Calculated properties

1. Mg2LaPt intermetallic in Cmcm, No. 63: r²SCAN formation enthalpy -0.76 eV atom⁻¹
2. cesium sodium antimonide (CsNa2Sb) in R3m, No. 160: PBEsol volume 41.6 Å³ per atom
3. Ta2Pd3Au4 intermetallic in C2/m, No. 12: PBEsol softest optical mode frequency at q = 0 (negative if unstable) 69.98 cm-1
4. AsGa6N4P in P3m1, No. 156: N12 elastic tensor component C44 50.15 GPa, Poisson's ratio from the Hill-averaged bulk and shear moduli 0.272, empirical Vickers hardness estimate 9.996 GPa, isotropic aggregate VP 6.096 km/s, vt (polycrystal) 3.414 km/s, ΘD (elastic) 467.9 K
5. Au2Se3Si in Cmc21, No. 36, lattice parameters set to Ag2SiSe3 values: HSE06 calculated band-gap energy 2.30 eV
6. Ba3CaO9Si2 in P-3m1, No. 164: r²SCAN density 5.636 g/cc, avg. NN distance rNN 2.028 Å, lattice parameter a 5.637 Å, unit-cell parameter c 6.982 Å, average of the 6 shortest interatomic distances from the Si site 1.859 Å
7. copper molybdenum selenide (Cu2MoSe4) in I-42m, No. 121, +1.2% shear deformation between [100] and [001]: r2SCAN+rVV10 calculated minimum direct energy gap 1.251 eV
8. NiAs-type titanium(II) sulfide: HSE06 formation enthalpy -1.55 eV atom⁻¹; vs experiment: formation enthalpy -65 kcal/mol, or -1.41 eV/atom (298 K)
9. hedenbergite (CaFeO6Si2), FM state: PBEsol volume 11.0 Å³ per atom; vs experiment: CaFeO6Si2 (C2/c): volume 11.23 Å³/atom (100 K, diffraction)
10. Ti5Sn in Cmmm: r²SCAN lattice parameter a 4.059 Å, b-axis lattice constant 13.17 Å, unit-cell parameter c 3.994 Å, density 5.569 g/cc, avg. NN distance rNN 2.847 Å
11. Al3As2In3Sb4 in P3m1, No. 156: HSE06 calculated band-gap energy 0.37 eV
12. Bi2PTe3 in Cm, No. 8: r2SCAN+D3(BJ) formation enthalpy -0.02 eV atom⁻¹